First-principles data

Calculations on intermetallic Li<sub>5</sub>Bi<sub>6</sub> (Immm) with anisotropic Eliashberg theory in PBEsol yield an anisotropic Eliashberg T<sub>c</sub> of 2.3 K.
Calculations on intermetallic KGa<sub>2</sub> (Imma) with anisotropic Eliashberg theory in PBEsol yield an anisotropic Eliashberg T<sub>c</sub> of 7.3 K.
With anisotropic Eliashberg theory in PBEsol, we obtain for Na2PdH3 (Immm) an anisotropic Eliashberg T<sub>c</sub> of 1.6 K.
With anisotropic Eliashberg theory in PBEsol, we obtain for intermetallic Ra<sub>2</sub>AgAu (Amm2) an anisotropic Eliashberg T<sub>c</sub> of 0.0 K.
With anisotropic Eliashberg theory in PBEsol, we obtain for TiSeS (P-3m1) an anisotropic Eliashberg T<sub>c</sub> of 1.3 K.
With anisotropic Eliashberg theory in PBEsol, we obtain for TcBe2 (P63/mmc) an anisotropic Eliashberg T<sub>c</sub> of 1.3 K.
Calculations on Cs3Ga8Sn (I-4m2) with anisotropic Eliashberg theory in PBEsol yield an anisotropic Eliashberg T<sub>c</sub> of 3.8 K.
With anisotropic Eliashberg theory in PBEsol, we obtain for KZn2As2 (#139) an anisotropic Eliashberg T<sub>c</sub> of 0.1 K.
With anisotropic Eliashberg theory in PBEsol, we obtain for pyrite-type gold diantimonide an anisotropic Eliashberg T<sub>c</sub> of 0.3 K. In experiments on it, the superconducting temperature is 0.58 K.
With anisotropic Eliashberg theory in PBEsol, we obtain for pyrite-type rhodium ditelluride an anisotropic Eliashberg T<sub>c</sub> of 3.7 K. As measured, RhTe2 (Pa-3) has a superconducting temperature of 1.51 K (pyrite type, low-temperature modification).
Calculations on AcSiH (Cmcm) with anisotropic Eliashberg theory in PBEsol yield an anisotropic Eliashberg T<sub>c</sub> of 0.0 K.
Calculations on La2Au (Cmc21) with anisotropic Eliashberg theory in PBEsol yield an anisotropic Eliashberg T<sub>c</sub> of 1.6 K.
With anisotropic Eliashberg theory in PBEsol, we obtain for intermetallic PdPt<sub>2</sub> (P6<sub>3</sub>/mmc) an anisotropic Eliashberg T<sub>c</sub> of 0.6 K.
Calculations on Hf<sub>2</sub>CN (R-3m) with anisotropic Eliashberg theory in PBEsol yield an anisotropic Eliashberg T<sub>c</sub> of 0.9 K.
Calculations on intermetallic PdPtAl<sub>2</sub> (Fm-3m) with anisotropic Eliashberg theory in PBEsol yield an anisotropic Eliashberg T<sub>c</sub> of 3.0 K.
Calculations on intermetallic Ca<sub>2</sub>Pd<sub>2</sub>Cd (Immm) with anisotropic Eliashberg theory in PBEsol yield an anisotropic Eliashberg T<sub>c</sub> of 0.0 K.
With anisotropic Eliashberg theory in PBEsol, we obtain for zirconium silicon sulfide (ZrSiS) (I4/mmm) an anisotropic Eliashberg T<sub>c</sub> of 0.1 K.
With anisotropic Eliashberg theory in PBEsol, we obtain for scandium cobalt aluminum germanide (Sc<sub>3</sub>CoAl<sub>3</sub>Ge<sub>2</sub>) (P-62m) an anisotropic Eliashberg T<sub>c</sub> of 0.0 K.
With anisotropic Eliashberg theory in PBEsol, we obtain for Nb<sub>2</sub>BAs (P6<sub>3</sub>/mmc) an anisotropic Eliashberg T<sub>c</sub> of 0.0 K.
With anisotropic Eliashberg theory in PBEsol, we obtain for hexagonal zirconium monophosphide (P6<sub>3</sub>/mmc) an anisotropic Eliashberg T<sub>c</sub> of 0.0 K.
With anisotropic Eliashberg theory in PBEsol, we obtain for sodium copper hydride (NaCuH<sub>3</sub>) (Pm-3m) an anisotropic Eliashberg T<sub>c</sub> of 3.5 K.
Calculations on potassium strontium palladium hydride (KSrPd<sub>2</sub>H<sub>4</sub>) (P4/mmm) with anisotropic Eliashberg theory in PBEsol yield an anisotropic Eliashberg T<sub>c</sub> of 0.0 K.
With anisotropic Eliashberg theory in PBEsol, we obtain for SrPtAs (I41md) an anisotropic Eliashberg T<sub>c</sub> of 0.6 K. In the lab, SrPtAs (P63/mmc) shows a superconducting temperature of 2.4 K (by magnetisation, on a polycrystal).
Calculations on Zr6ReTe2 (P-62m) with anisotropic Eliashberg theory in PBEsol yield an anisotropic Eliashberg T<sub>c</sub> of 6.0 K.